Simulation summary

DFT-PBE run on rock-salt PbSe (Fm-3m), (001) surface, 12.5 Å film finished: ionisation energy = 4.5 eV
DFT-HSE06 run on Rb2PdC2 (P-3m1), (11-20) surface, 10.9 Å film finished: ionisation energy = 2.9 eV
DFT-PBEsol run on InSe, Ga substituting for In in a sheet, 1 in 16 finished: ionisation energy = 5.4 eV
DFT-PBEsol run on ordered Cs₀.₅Rb₀.₅O (1 0 0) (Imm2, no. 44), 8.4 Å slab finished: ionisation energy = 2.0 eV
PBE+D3(BJ) run on ordered WS₁.₅Se₀.₅ (Pmn2₁, no. 31), sheet, 3-layer slab (remark: doubtful) finished: ionisation energy = 5.5 eV
PBEsol+D3 run on ordered AlSe₀.₅S₀.₅ (P-3m1, no. 164), sheet, 1 ML (remark: doubtful) finished: ionisation energy = 6.0 eV
DFT-PBE run on ordered Sn₀.₅Ge₀.₅ (0 1 0) (P2₁/m, no. 11), film thickness: 4.4 Å, termination: H finished: ionisation energy = 4.9 eV
DFT-PBEsol run on MgGeO₃ ilmenite (0001), 9.2 Å slab finished: ionisation energy = 5.9 eV
DFT-HSE06 run on anatase TiO2 (I41/amd), (110) surface, 6.6 Å film finished: ionisation energy = 7.4 eV [measured: TiO2 (anatase, I41/amd): ionisation energy 7.3 eV (valence band maximum relative to vacuum)]
PBE+D2 run on wurtzite AlN (P63mc), (10-10) surface, 8.1 Å film finished: ionisation energy = 5.6 eV [measured: AlN (P63mc): ionisation energy 9.5 eV (air-exposed epitaxial film, unchanged after sputter and anneal, synchrotron ARUPS)]
LAK run on GeO₂, (101) film, thickness ≈ 7 Å finished: ionisation energy = 7.8 eV
DFT-HSE06 run on GaAl₂P₃ (11-20) (P3m1, no. 156), 5.8 Å slab finished: ionisation energy = 6.1 eV
DFT-r2SCAN run on NiClBr (R3m, no. 160), sheet, 1 ML (remark: doubtful) finished: ionisation energy = 6.6 eV
PBE+D3(BJ) run on ordered Sn₀.₇₅Ge₀.₂₅C, sheet finished: ionisation energy = 4.6 eV
PBE+D3(BJ) run on Sb₂Se₃ (Pnma, no. 62), sheet, 4-layer slab finished: ionisation energy = 5.0 eV [measured: Sb2Se3 (orthorhombic, Pbnm setting, Pnma): ionisation energy 5.13 eV ((100) face, XPS valence band edge and secondary electron cut-off)]
r2SCAN+D4 run on Sb₂SeTe₂ (R3m, no. 160), sheet, 3-layer slab (remark: doubtful) finished: ionisation energy = 5.4 eV
DFT-PBEsol run on SbPO₄ (0 1 0) (P2₁/m, no. 11), 14.6 Å slab finished: ionisation energy = 6.8 eV
HSE06@PBE run on Mg2Ge3O8, (100) film, about 10 Å thick (on the ordered crystal's own axes) finished: ionisation energy = 6.9 eV
DFT-HSE06 run on ordered Si₀.₅Ge₀.₅ (0 1 0) (Amm2, no. 38), film thickness: 13.9 Å, termination: H finished: ionisation energy = 4.8 eV
DFT-PBE run on pyrite-type HAlO₂ (0 0 1), 4.8 Å slab finished: ionisation energy = 6.8 eV
DFT-PBE run on rhombohedral Al₄C₃ (11-20) (R-3m, no. 166), 5.0 Å slab finished: ionisation energy = 4.5 eV
DFT-PBEsol run on rh-In₂O₃ (0001), 4.9 Å slab finished: ionisation energy = 5.6 eV [measured: In2O3 (Ia-3): ionisation energy 8.15 eV]
DFT-PBEsol run on h-MgO (P63/mmc), (0001) surface, 10.6 Å film finished: ionisation energy = 5.6 eV [measured: MgO (Fm-3m): ionisation energy 6.7 eV (MIES)]
DFT-r2SCAN run on HgZn₄Se₃Te₂ (11-20) (R3m, no. 160), 4.2 Å slab finished: ionisation energy = 5.8 eV